## monoclinic intermetallic ZrWGa$_{6}$ in #12, (010) biaxial strain, ε = +2%
vdW-DF-cx results
calculated band gap: 0.00 eV

## KAlMo2O8 in P-3m1
GGA-PBE results
calculated band gap: 3.89 eV

## rutile WO2 in P42/mnm, -3% biaxial strain in the (110) plane
GGA-PBEsol results
calculated band gap: 0.00 eV

## rhombohedral yttrium gallium nitride Y$_{3}$GaN$_{4}$ in #166
DFT-LDA results
calculated band gap: 0.55 eV

## NbMoS4 in R3m, +1.6% uniaxial strain along [1-100]
GFN1-xTB (tight binding) results
calculated band gap: 0.00 eV

## Ti2IrCo2Al in Amm2, +1.5% biaxial strain in the (100) plane, other dimensions held
vdW-DF-cx results
calculated band gap: 0.00 eV

## tetragonal hafnium zirconate in #115
HSE results
calculated band gap: 5.92 eV

## β-quartz GeO2 in P6222
HSE results
calculated band gap: 4.90 eV
observed: GeO2 (rutile, P42/mnm): band gap = 4.68 eV

## HfZrSi2 in P21/m, +1% biaxial strain in the (001) plane
WC results
calculated band gap: 0.00 eV

## Cs2AgSbBr6 double perovskite in Fm-3m, -2% biaxial strain in the (001) plane
GLLB-SC results
calculated band gap: 1.43 eV
observed: unstrained Cs2AgSbBr6 (double perovskite, Fm-3m): band gap = 1.64 eV (indirect)

## 1T-SSeSn
PBE+D3(BJ) results
calculated band gap: 0.76 eV
observed: SSeSn (alloy, P-3m1): band gap = 1.59 eV (nanostructure, diffuse reflectance)

## orthorhombic cesium gold bromide CsAu$_{2}$Br$_{3}$ in #63
GGA-PBE results
calculated band gap: 1.36 eV

## Ga2AlP3 in I-4m2, on the lattice of Ga2AlAs3
GGA-PBE results
calculated band gap: 0.99 eV

## anatase-type ZrO2 in I41/amd, -1% biaxial strain in the (110) plane
GW (G0W0@PBE) results
calculated band gap: 5.61 eV
observed: ZrO2 (phase not stated): band gap = 5.8 eV (gate oxide)

## monoclinic barium lanthanum silver sulfide Ba$_{2}$LaAg$_{5}$S$_{6}$ in #12, (001) biaxial strain, ε = +1.2%
HSE06@PBE results
calculated band gap: 2.42 eV

## monoclinic thorium titanate in #15, uniaxially strained by +1% along [010], zero transverse strain
GGA-PBEsol results
calculated band gap: 3.24 eV

## trigonal C$_{2}$GeSi in #156, +2% equibiaxial strain in (0001), other strain components zero
HSE results
calculated band gap: 2.73 eV

## Cd3SSeTe in P3m1, No. 156
B3LYP results
calculated band gap: 1.09 eV

## monoclinic GeSiSn$_{2}$ in #11
HSE results
calculated band gap: 0.52 eV

## β-SrSi2 in I41/amd, -1.5% biaxial strain in the (110) plane
GGA-PBEsol results
calculated band gap: 0.00 eV
observed: unstrained SrSi2 (SrSi2 type, P4332): band gap = 0.04 eV (thermal gap from carrier density at 180-300 K, Hall carrier density)

## monoclinic tin silicide SnSi$_{7}$ in #11, uniaxial strain ∥ [001]: -1.6%
GFN1-xTB (tight binding) results
calculated band gap: 0.00 eV

## trigonal indium gallium aluminum nitride InGaAlN$_{3}$ in #156, (0001) biaxial strain, ε = -2.25%
HSE06@PBE results
calculated band gap: 1.76 eV

## trigonal tin platinum selenide Sn$_{2}$PtSe$_{6}$ in #164, in the unit cell of Sn$_{2}$PtS$_{6}$
HSE results
remark: doubtful: the gap is so narrow that the bands may be crossed or inverted
calculated band gap: 0.10 eV

## ScGaIn2N4 in P-42m
GGA-PBEsol results
calculated band gap: 1.32 eV